First-principles data

With PBEsol against the same structure relaxed again, we obtain for monoclinic niobia (space group C2/m) (compare: structure) a ΔE (PBEsol) with respect to the trial's reported lower-lying structure of 26 meV per atom.

With r²SCAN+rVV10, we obtain for Ga3AlSe6 (space group C2/m) an atomic volume of 24 Å³/atom.

With r2SCAN, we obtain for an orthorhombic Hf3O(110) slab (space group Cmmm) a work function of 3.6 eV.

With HSE06, we obtain for tetragonal platinum(II) sulfate (space group P42/m) a calculated direct gap E_g^dir of 4.39 eV.

With the study of adsorption in HSE06 (starting from r²SCAN+rVV10's structures), we obtain for the (11-20) surface of HfNi6InGa6 (space group R-3m) a hybrid-DFT (HSE06) adsorption energy for *C of 2.60 eV.

Calculations on monoclinic Na5Ca7Co4N12 (space group Pm) with r2SCAN yield a largest atom-resolved magnetic moment of 1.65 Bohr magnetons, a μ_0M_s of 0.00 T and a lowest energy among non-FM spin configurations, referenced to FM of -9 meV per magnetic atom.

Calculations on monoclinic BaPbS2 (space group P21/c) with r²SCAN+rVV10 yield a bulk modulus B of 34 GPa.

Calculations on rhombohedral MgZr2Nb2Al5 (space group R-3m) (compare: mixture) with PBEsol yield a PBEsol equilibrium volume of 17.45 Å³/atom and an energy of formation ΔE_f (GGA-PBEsol) of -0.356 eV/atom.

Calculations on Ti6In2Al2N3 (space group R-3m) with r2SCAN yield a bulk modulus B of 146 GPa.

With r²SCAN+U, we obtain for a rhombohedral Ni3MnO6(10-17) slab (space group R3) (remark: may be polar) a surface energy of 1.4 J/m².

With r2SCAN, we obtain for the (001) surface of CrW2N3 (space group Cmcm) a work function of 6.1 eV.

With r²SCAN+rVV10, we obtain for an eta-TiNi3(10-10) slab (space group P63/mmc) (no spin) a surface energy of 3.0 J/m².

Calculations on Hf10Ta6C15 (space group Im-3m) with PBEsol yield a magnetic moment per atom of 0.0 μB/atom.

Calculations on a Si atom occupying a P lattice site (Si_P) in monoclinic Mg2P2Se6 (space group C2/m) with r²SCAN+rVV10, against HSE06's band edges (remark: relaxed again to a c axis 9% shorter than its try's) yield a donor level below the CBM of 2.87 eV, a dopant acceptor ionisation energy from the valence-band edge of 0.14 eV and an ionisation energy of the defect's deepest level with respect to the closer band edge of 0.14 eV.

With LDA, we obtain for the (01-16) surface of Au5Bi2Sb4 (space group P-3m1) a work function of 4.6 eV.

Calculations on orthorhombic LiAl2PN4 (space group Pmn21) with r2SCAN yield a mass per unit volume of 3.11 g/cc and a cohesive energy (E_coh) of 5.23 eV/atom.

With r2SCAN, we obtain for a neutral N vacancy defect (Vac_N) in orthorhombic ScAl2N3 (space group Immm) a total magnetic moment change ΔM upon vacancy formation of 0.00 Bohr magnetons.

With r²SCAN+rVV10, we obtain for Cs4SnS4 (space group P-43n) an elastic shear modulus of 6 GPa and a tensile modulus of 16 GPa.

Calculations on triclinic Li4CaGd4Mg3Si4O16F8 (space group P1) with an estimate of Ce³⁺'s light (r²SCAN+U ΔSCF and a learned potential's force constants) yield an estimated ΔE_Stokes(Ce³⁺) of 0.37 eV and an estimated FWHM of each of the two Ce³⁺ emission bands at 300 K of 259 meV.

Calculations on rhombohedral LiSc6RuI12 (space group R-3) with r²SCAN+rVV10 yield a formation energy of -1.3 eV/atom.

With PBE0, we obtain for trigonal Ba3MgSi2O8 (space group P-3m1) a magnetic moment per atom of 0.0 μB/atom.

Calculations on hexagonal LaTiClF6 (space group P63/mmc) with r2SCAN yield a mass per unit volume of 3.78 g/cc, a decomposition energy (negative if stable) of -13 meV per atom and a cohesive energy (E_coh) of 5.49 eV/atom.

With r2SCAN, we obtain for rhombohedral Co2Ni5Ga4Sb4 (space group R-3m) an atomic volume of 15 Å³/atom.

Calculations on orthorhombic CaRhAs (space group Pnma) with r2SCAN yield a magnetic moment per atom of 0.0 μB/atom.